Calculated properties

Q: What does HSE06 give for InAl4Sb5 (I-4)?
A: The calculated energy gap is 1.75 eV.

Task: estimate the HSE03+SOC result for Y2O2Se (I4/mmm).
Answer: calculated energy gap 2.75 eV

Task: estimate the sX-LDA result for AgCo4MnTe8 (F-43m).
Answer: calculated energy gap 0.00 eV

Q: What does r2SCAN give for NbPtGe(001) surface (Pnma) (15.0 Å thick layer)?
A: The calculated energy gap is 0.00 eV.
In the lab, bulk NbPtGe (Pnma) shows a band gap of 0 eV (metallic, no gap).